Computed values

Formula & Space group & Case & Theory & Result & expt. \\
\hline
Al2SeS & No. 187 & - & PBE+D3(BJ) & C13 10.71 GPa; C33 38.79 GPa; C44 9.43 GPa & - \\
ZnGeN2 (zinc germanium nitride) & No. 166 & - & PBE+D3(BJ) & C13 81.45 GPa; C33 405.7 GPa; C44 55.95 GPa; VRH Poisson's ratio 0.281; longitudinal wave velocity of the polycrystalline aggregate 6.959 km s⁻¹; polycrystalline transverse sound velocity 3.840 km s⁻¹ & - \\
SnZnSe2 & R-3m & - & DFT (PBEsol) & C13 52.56 GPa; C33 95.45 GPa; C44 27.69 GPa & - \\
SrAlSnH & No. 156 & - & DFT (PBEsol) & C13 20.42 GPa; C33 50.68 GPa; C44 33.43 GPa; VRH Poisson's ratio 0.197; longitudinal wave velocity of the polycrystalline aggregate 4.445 km s⁻¹; polycrystalline transverse sound velocity 2.730 km s⁻¹ & - \\
Al3P2As & No. 156 & - & WC & C13 44.24 GPa; C33 158.0 GPa; C44 38.28 GPa & - \\
bct tin & No. 139 & - & DFT (PBEsol) & C13 53.34 GPa; C33 69.96 GPa; C44 16.65 GPa; VRH Poisson's ratio 0.396 & Sn (I41/amd): Poisson's ratio = 0.33 (293 K, annealed) \\
ScBiSe2Te & No. 160 & - & PBE+D3(BJ) & C13 21.72 GPa; C33 56.54 GPa; C44 24.73 GPa; VRH Poisson's ratio 0.238 & - \\
SnSiO4 & No. 119 & - & DFT (PBE) & C13 125.5 GPa; C33 261.2 GPa; C44 70.12 GPa; VRH Poisson's ratio 0.317; longitudinal wave velocity of the polycrystalline aggregate 7.044 km s⁻¹; polycrystalline transverse sound velocity 3.649 km s⁻¹ & - \\
Zr2CN & No. 123 & - & DFT (LDA) & C13 112.0 GPa; C33 576.5 GPa; C44 170.5 GPa; VRH Poisson's ratio 0.209; longitudinal wave velocity of the polycrystalline aggregate 8.550 km s⁻¹; polycrystalline transverse sound velocity 5.186 km s⁻¹ & - \\
K3BrI2 & No. 123 & - & DFT (PBEsol) & C13 4.70 GPa; C33 37.58 GPa; C44 3.07 GPa & - \\
1T-tantalum(IV) sulfide & No. 164 & - & PBE+D3(BJ) & C13 12.50 GPa; C33 62.89 GPa; C44 21.59 GPa; VRH Poisson's ratio 0.193 & - \\
PtAu & No. 166 & - & DFT (PBEsol) & C13 176.3 GPa; C33 311.4 GPa; C44 32.90 GPa; VRH Poisson's ratio 0.392; longitudinal wave velocity of the polycrystalline aggregate 3.838 km s⁻¹; polycrystalline transverse sound velocity 1.621 km s⁻¹ & - \\
In2AlP2As & No. 156 & - & DFT (r2SCAN) & C13 38.59 GPa; C33 140.7 GPa; C44 31.40 GPa; VRH Poisson's ratio 0.280; empirically estimated Vickers hardness 5.505 GPa; longitudinal wave velocity of the polycrystalline aggregate 5.202 km s⁻¹ & - \\
anti-NiAs-type niobium mononitride & - & initial structure: P63/mmc & DFT (r2SCAN) & C13 164.2 GPa; C33 665.6 GPa; C44 210.9 GPa; VRH Poisson's ratio 0.237; longitudinal wave velocity of the polycrystalline aggregate 8.613 km s⁻¹; polycrystalline transverse sound velocity 5.054 km s⁻¹ & NbN (hexagonal epsilon-NbN, P63/mmc): Poisson's ratio = 0.272 (ceramic, 300 K, ultrasonic interferometry), longitudinal speed of sound = 8.77 km/s (ceramic, 300 K, ultrasonic interferometry), transverse speed of sound = 4.91 km/s (ceramic, 300 K, ultrasonic interferometry) \\
hcp palladium & No. 194 & - & DFT (PBE) & C13 121.9 GPa; C33 254.1 GPa; C44 27.84 GPa; VRH Poisson's ratio 0.397; longitudinal wave velocity of the polycrystalline aggregate 4.397 km s⁻¹; polycrystalline transverse sound velocity 1.821 km s⁻¹ & Pd (Fm-3m): Poisson's ratio = 0.374, longitudinal speed of sound = 4.599 km/s (298 K, quasi-isotropic); Pd (fcc, Fm-3m): transverse speed of sound = 1900 m/s \\
TiMoN & No. 156 & - & DFT (PBEsol) & C13 158.7 GPa; C33 444.3 GPa; C44 105.2 GPa; ħω_p (directional average) 4.904 eV; in-plane Drude plasma frequency 4.789 eV; intraband plasma frequency ω_p (E ∥ c) 5.125 eV & - \\